DFT-r2SCAN gives CaNi2O4 (P2/c) a highest magnetic moment on any atom of 1.60 Bohr magnetons, a saturation magnetization of 0.00 T and an energy gain of the FM state over the most stable alternative spin configuration of -4 meV per magnetic atom. DFT-r2SCAN gives Sm5TaMoO12 (C2) a formation enthalpy of -3.44 eV/atom. DFT-r2SCAN gives Ti2NbPt3Al2Ge (Imm2) a density ρ of 9.24 g/cc, an energy relative to the most stable decomposition products of 73 meV/atom, an E_coh of 5.74 eV/atom and a density of states at the Fermi level of 0.80 per eV per atom. r²SCAN+U gives NiCr2O7 (Pnma) a cell volume per atom of 16.2 Å3/atom. DFT-r2SCAN gives the half-Heusler NbCoSn (100) surface (nonmagnetic calculation) a surface energy of 2.44 J m⁻². Experimentally, Li2O (Fm-3m) has an electronic permittivity of 2.68 (infrared reflectivity). DFT-r2SCAN gives α-Li2O a high-frequency dielectric constant ε_∞ (r2SCAN) of 2.74. DFT-r2SCAN gives the (0001) surface of CaHfGe2S6 (R3) a surface energy of 0.04 J m⁻². Boltzmann equation in r²SCAN+rVV10 predicts that tetragonal cadmium zinc antimonide (CdZnSb4) (P4_1, tetragonal) (temperature: 300) has a BTE-calculated mean phonon thermal conductivity κ_ph at 300 K using the r²SCAN functional of 3.79 W/(m·K), a lattice thermal conductivity along the least conductive direction at 300 K (BTE, r2SCAN) of 3.11 W/(m·K), a κ_L anisotropy (max/min) at 300 K from the r²SCAN phonon BTE of 1.32, a mean phonon Γ/ω at 300 K (r2SCAN BTE) of 1.45 % and a wave-like tunneling fraction of the lattice thermal conductivity at 300 K from the Boltzmann transport equation with r2SCAN of 2.29 %. perturbation theory (r²SCAN) predicts that monoclinic rubidium indium arsenide (RbInAs4) (C2, monoclinic) (temperature: 600, bands: hse06, carriers: electrons, doping: 19) has an ε_∞ (AMSET input) of 8.1. DFT-r2SCAN gives trigonal cesium silicide (CsSi2) (P-3m1, trigonal) (spin-orbit: if heavy) an ω_log (r2SCAN, with any SOC correction) of 13.5 meV, a clean-limit London penetration depth (r2SCAN, with any spin-orbit correction) of 77 nm, a r2SCAN superconducting coherence length in the clean limit, including any spin-orbit correction of 528 nm, a relative spread of the superconducting gap over the Fermi surface (r2SCAN, with any SOC correction) of 81 % and a λ⟨ω²⟩ (r2SCAN, with any SOC correction) of 216 meV². derived from AMSET without the carriers' screening of phonons (r²SCAN's bands fitted to HSE06's, with spin-orbit coupling), and from the phonons' Boltzmann equation (r²SCAN+rVV10) gives rhombohedral magnesium cadmium telluride (MgCd3Te8) (R-3, rhombohedral) (temperature: 300) a maximum n-type thermoelectric figure of merit at 900 K (κ_L scaled from 300 K) of 1.76. r²SCAN+rVV10 gives monoclinic SnGeS2 (P2_1/m, monoclinic) a density ρ of 4.63 g/cc, an energy relative to the most stable decomposition products of 30 meV/atom and an E_coh of 3.80 eV/atom. isotropic Eliashberg theory in r²SCAN predicts that tetragonal titanium niobium nitride (Ti4NbN5) (I4/m, tetragonal) (spin-orbit: if heavy) has a T_c from the isotropic Eliashberg equations using r2SCAN with any SOC correction applied of 13.7 K. DFT-r2SCAN gives hexagonal scandium cobalt germanide (ScCoGe) (P-62m, hexagonal) an incompressibility of 117 GPa. DFT-r2SCAN gives monoclinic Bi3SbAs2 (Cm, monoclinic) a formation enthalpy of 0.01 eV/atom. DFT-r2SCAN gives LiSr4CeCd4As7 (R3m) (no spin) a formation enthalpy of -1.02 eV/atom. r²SCAN+rVV10 gives V3WS6 (P6322) a formation enthalpy of -1.10 eV/atom. As measured, B2O3 (phase not stated) has a mean surface energy of 0.096 J/m² (solid). DFT-r2SCAN gives the B2O3-II (310) surface a surface energy of 0.82 J m⁻². r²SCAN+DMFT at 600 K with no U on the anions predicts that rhombohedral NiTeO3 (R-3, rhombohedral) (double counting: following, bands: r2scan, kelvin: 600, wavelength: 633) has a PM-state gap in the DMFT optical-response calculation of 3.0 eV, a 633 nm optical reflectivity within DMFT of 13 %, a DMFT absorption coefficient at 633 nm of 0.0 per μm, a photon energy at which an insulator's DMFT absorption coefficient reaches 5 μm⁻¹ of 3.1 eV and an α_sol (200 nm insulator film, DMFT) of 5 %. DFT-r2SCAN gives monoclinic LiBO2 (P2_1/c, monoclinic) a BTE-calculated LTC along the a axis at 300 K using r2SCAN of 10.03 W/(m·K), a r2SCAN lattice thermal conductivity κ_L in the b direction at 300 K from the phonon Boltzmann equation of 14.23 W/(m·K), a r2SCAN BTE lattice thermal conductivity along c at 300 K of 5.13 W/(m·K), a Λ_50 at 300 K (phonon BTE, r2SCAN) of 26.3 nm, a r2SCAN-BTE orientationally averaged lattice thermal conductivity at 300 K in the isotopically pure limit of 9.88 W/(m·K) and a four-phonon contribution to the total scattering rate of heat-carrying phonons at 300 K (BTE, r2SCAN) of 26.0 %. r²SCAN+rVV10 predicts that trigonal CrTeSe (P3m1, trigonal) has a highest magnetic moment on any atom of 2.75 Bohr magnetons, a saturation magnetization of 0.41 T, an absolute spin polarisation at the Fermi level of 37 % and an energy gain of the FM state over the most stable alternative spin configuration of 11 meV per magnetic atom. G0W0 with spin-orbit coupling gives orthorhombic Ge3SiO8 (Cmmm, orthorhombic) a theoretical bandgap energy of 5.38 eV. DFT-r2SCAN predicts that tetragonal strontium platinum sulfide (SrPt2S3) (P4_12_12, tetragonal) has a formation enthalpy of -1.10 eV/atom. DFT-r2SCAN gives the (001) surface of BeB7As7Te (Pmm2) (remark: may be polar) a surface energy of 0.80 J m⁻².